{"compound": "W2PtNi", "space_group": "Pmmm", "system": "+1.5% biaxial strain in the (001) plane, other dimensions held", "method": "EAM (force field)", "remark": "without LO-TO splitting", "highest zone-center phonon frequency [cm⁻¹]": 195}
{"compound": "Nb2BiSbS4", "space_group": "#164", "system": "+0.5% biaxial strain in the (0001) plane", "method": "GGA-PBE", "lattice constant a [Å]": 3.403, "lattice constant c [Å]": 17.39, "density [g/cm³]": 6.138, "mean distance to the nearest neighbour [Å]": 2.572, "shortest distance from Sb to its first shell of neighbours [Å]": 2.772, "longest distance from Sb to its first shell of neighbours [Å]": 2.772}
{"compound": "TaSi3C4", "space_group": "P3m1", "system": "-3% uniaxial strain along [11-20]", "method": "r²SCAN", "density of states within about 0.4 eV of the Fermi level [states/eV per atom]": 0.136, "energy relative to the unstrained cell [meV/atom]": 13.63, "uniaxial stress, positive in tension [GPa]": -13.24}
{"compound": "Co-Cu-Sn compound Co6CuSn4", "space_group": "#166", "method": "GGA-PBE", "volume [Å³ per atom]": 15}
{"compound": "B3 ZnO", "experiment": "ZnO (P63mc): shear modulus = 44.2 GPa, Young's modulus = 119 GPa (ceramic, 298 K, 0.5% porosity)", "method": "rigid-ion Morse (force field)", "shear modulus (Hill average) [GPa]": 37.99, "Young's modulus (Hill average) [GPa]": 105.2, "elastic constant C11 [GPa]": 171.9, "elastic constant C12 [GPa]": 141.4, "elastic constant C44 [GPa]": 68.87}
{"compound": "MgCdGa2Al2O8", "space_group": "Imm2", "system": "-1% uniaxial strain along [100]", "method": "HSE06@PBE", "computed smallest direct gap [eV]": 4.465}
{"compound": "NbSnS4 (niobium tin sulfide)", "space_group": "#10", "method": "PBE+D3(BJ)", "mean distance from the Nb site to its 6 nearest neighbours [Å]": 2.481}
{"compound": "SnO2", "space_group": "P42/nmc", "system": "on the lattice of ZrO2", "experiment": "SnO2 (P42/mnm): band gap = 3.6 eV (n-type)", "method": "GW (G0W0 from LDA)", "computed band gap [eV]": 2.1}
{"compound": "SnPbSTe", "space_group": "#160", "system": "+2.4% biaxial strain in the (11-20) plane, other dimensions held", "method": "r²SCAN", "computed smallest direct gap [eV]": 0.700}
{"compound": "rock-salt HfN", "space_group": "Fm-3m", "system": "-2.4% biaxial strain in the (001) plane", "experiment": "unstrained HfN (cubic, Fm-3m): density = 13.7 g/cm³ (approximate)", "method": "GGA-PBEsol", "density [g/cm³]": 14.70, "mean distance to the nearest neighbour [Å]": 2.191, "shortest distance from N to its first shell of neighbours [Å]": 2.191, "longest distance from N to its first shell of neighbours [Å]": 2.264, "strain normal to the (001) plane [%]": 0.854}
{"compound": "GeScInTe4", "space_group": "#160", "method": "DFT-LDA", "formation energy [eV per atom]": -0.5}
{"compound": "InGaSbAs", "space_group": "Cm", "method": "r2SCAN+D3(BJ)", "volume [Å³ per atom]": 28}
{"compound": "kesterite-type ZnCu2GeSe4", "system": "-1.5% biaxial strain in the (100) plane", "experiment": "unstrained ZnCu2GeSe4 (I-42m): volume = 21.73 Å³/atom (diffraction)", "method": "CHGNet 0.3.0 (machine-learned potential)", "volume [Å³ per atom]": 22}
{"compound": "PbTiS3 (lead titanium sulfide)", "space_group": "#221", "system": "at 6 GPa", "experiment": "PbTiS3 (tetragonal) at ambient pressure: density = 5.6 g/cm³ (experimental density)", "method": "r²SCAN", "lattice constant a [Å]": 4.661, "density [g/cm³]": 5.760, "mean distance to the nearest neighbour [Å]": 2.524, "shortest distance from Pb to its first shell of neighbours [Å]": 3.296, "longest distance from Pb to its first shell of neighbours [Å]": 3.296, "change in volume [%]": -6.077}
{"compound": "CdCa2GeO5", "space_group": "#25", "method": "r²SCAN", "formation energy [eV per atom]": -2.2}
{"compound": "Co-Ag compound Co3Ag", "space_group": "#47", "system": "+3% biaxial strain in the (001) plane, other dimensions held", "method": "EAM (force field)", "energy relative to the unstrained cell [meV/atom]": 22.95, "mean in-plane stress, positive in tension [GPa]": 9.052}
{"compound": "WC-type NbN", "system": "+2% biaxial strain in the (0001) plane", "method": "GGA-PBEsol", "density of states within about 0.2 eV of the Fermi level [states/eV per atom]": 0.135, "energy relative to the unstrained cell [meV/atom]": 19.39, "mean in-plane stress, positive in tension [GPa]": 14.28}
{"compound": "LiWO2 (lithium tungsten oxide)", "space_group": "#166", "method": "GGA-PBE", "remark": "doubtful: it includes the strain energy of another functional's geometry", "formation energy [eV per atom]": -1.7}
{"compound": "Au7Zn", "space_group": "P2/m", "method": "GGA-PBEsol", "volume [Å³ per atom]": 17}
{"compound": "Cr2HF", "space_group": "P-4m2", "system": "at 6 GPa", "method": "GGA-PBEsol", "remark": "not the ground state", "net magnetic moment [μB per atom]": 0.9}
{"compound": "TaNb2VO10", "space_group": "Pm", "system": "+0.75% uniaxial strain along [100]", "method": "r2SCAN+D3(BJ)", "remark": "doubtful", "hole mass (harmonic mean over directions) [m_e]": 2.074}
{"compound": "Au5Sb (gold antimonide)", "space_group": "#155", "method": "GGA-PBEsol", "density of states within about 0.2 eV of the Fermi level [states/eV per atom]": 0.275}
{"compound": "2H-WTe2", "experiment": "WTe2 (6-layer polytype, Pmn21): band gap = 0.03 eV (film, doped, 2 layers, 10 K, ARPES)", "method": "GW (G0W0 from PBE)", "computed band gap [eV]": 1.1}
{"compound": "alpha-BeCl2", "space_group": "Ibam", "system": "+2% biaxial strain in the (100) plane", "method": "rVV10", "computed smallest direct gap [eV]": 6.292}
{"compound": "ordered Zr0.5Ti0.5O2", "space_group": "#13", "system": "-1% biaxial strain in the (010) plane", "method": "MACE-MPA-0 (machine-learned potential)", "volume [Å³ per atom]": 13}
{"compound": "BaTiS3 (barium titanium sulfide)", "space_group": "#160", "method": "GGA-PBEsol", "density [g/cm³]": 4.278, "mean distance to the nearest neighbour [Å]": 2.501, "lattice constant a [Å]": 6.752, "lattice constant c [Å]": 8.300, "shortest distance from Ti to another atom [Å]": 2.292}
{"compound": "HgBr2 (mercury bromide)", "space_group": "#137", "system": "-3% biaxial strain in the (001) plane", "experiment": "unstrained HgBr2 (rhombic, Cmc21): density = 6.109 g/cm³ (298 K)", "method": "r2SCAN+D3(BJ)", "lattice constant a [Å]": 4.064, "lattice constant c [Å]": 11.85, "density [g/cm³]": 6.113, "mean distance to the nearest neighbour [Å]": 2.647, "shortest distance from Hg to its first shell of neighbours [Å]": 2.647, "longest distance from Hg to its first shell of neighbours [Å]": 2.647}
{"compound": "TaCrAlC (tantalum chromium aluminum carbide)", "space_group": "#164", "system": "at 5 GPa", "method": "MACE-MPA-0 (machine-learned potential)", "volume [Å³ per atom]": 13}
{"compound": "Ti-Ru-Al compound Ti3Ru2Al3", "space_group": "#25", "system": "+1.6% uniaxial strain along [100]", "method": "GGA-PBE", "net magnetic moment [μB per atom]": 0.1}
{"compound": "Ti2Te3 (titanium telluride)", "space_group": "#163", "system": "+0.8% uniaxial strain along [0001]", "method": "r²SCAN", "density of states within about 0.4 eV of the Fermi level [states/eV per atom]": 0.744, "energy relative to the unstrained cell [meV/atom]": 0.279, "uniaxial stress, positive in tension [GPa]": 0.566}
{"compound": "Ga3AlN4", "space_group": "P-43m", "system": "-1% biaxial strain in the (001) plane", "experiment": "Ga3AlN4 (alloy, P63mc): band gap = 3.95 eV (film, 106 nm, 300 K, spectroscopic ellipsometry)", "method": "AM05", "computed smallest direct gap [eV]": 2.398}
{"compound": "B2 ZrRu", "space_group": "Pm-3m", "method": "GGA-PBE", "remark": "doubtful", "mean Fermi velocity [10⁵ m/s]": 6.368}